MgCu$_{2}$Se$_{2}$ (P$\bar{3}$m1, No. 164) by DFT-r2SCAN => effective mass of electrons 0.12 m_e
Al2BP2As (P3m1), -1% biaxial strain in the (10-10) plane by PET-MAD-S 1.6+D3(BJ) (machine-learned potential) => average κ$_{L}$ at 300 K 61.73 W m⁻¹ K⁻¹, κ$_{L}$ (⊥ c, 300 K) 66.19 W m⁻¹ K⁻¹, lattice thermal conductivity parallel to c (300 K) 52.81 W m⁻¹ K⁻¹, κ$_{l}$,avg (300 K, no isotope scattering) 62.16 W m⁻¹ K⁻¹
Na$_{4}$Be$_{4}$AsP$_{3}$ (Imm2, No. 44) by DFT-r2SCAN => ε(0) 10
half-Heusler sodium zinc antimonide by DFT-PBEsol => E$_{form}$ -0.2 eV/atom
CaRuCuSi$_{2}$ (I$\bar{4}$m2, No. 119) by SOGGA11 => cell volume per atom 17 Å^3/atom
MgZn$_{2}$S$_{3}$ (P3m1, No. 156), keeping the MgCd$_{2}$S$_{3}$ lattice by DFT-HSE06 => mean NN distance 2.488 Å, mean distance between the zinc site and the 4 closest atoms 2.499 Å
tungstic oxide (Pbcm, No. 57), -0.75% uniaxial strain parallel to [100] by DFT-r2SCAN => cell volume per atom 14 Å^3/atom [measured: unstrained WO3 (P21/c): volume 13.24 Å³/atom (diffraction)]
delafossite PdCoO$_{2}$ (R$\bar{3}$m, No. 166) by DFT-PBEsol => mean density of states in a window of roughly ±0.2 eV centred on E$_{F}$ 0.163 states/eV per atom, mean Fermi speed 5.265 10⁵ m/s, unscreened plasma energy averaged over polarisation directions 3.570 eV, basal-plane Drude plasma energy ħω_p 4.366 eV, direction-averaged resistivity scaling figure of merit (ρ$_{0λ}$) 22.59 10⁻¹⁶ Ω m², basal-plane ρλ 15.12 10⁻¹⁶ Ω m² [measured: plasma energy 4.13 eV (in the basal plane, at 295 K, from the optical conductivity, on a single crystal)]